Calculated properties

We ran PBEsol on Ga3B2As5 in R3m and found that its cell volume per atom is 18.9 Å^3/atom.
When Ni3FeSi8 in Cmmm is calculated with PET-OMat-S (machine-learned potential), the cell volume per atom is 13.1 Å^3/atom.
We ran WC on TiMoCoAl in Pmmm (+1.5% biaxial strain in the (010) plane) and found that its cell volume per atom is 13.9 Å^3/atom.
When MoMnSr2O6 in Fm-3m (under 4.5 GPa pressure) is calculated with PBE (remark: doubtful), the cell volume per atom is 11.7 Å^3/atom. When MoMnSr2O6 (P21/c) at ambient pressure is measured, the volume is 12.81 Å³/atom (diffraction).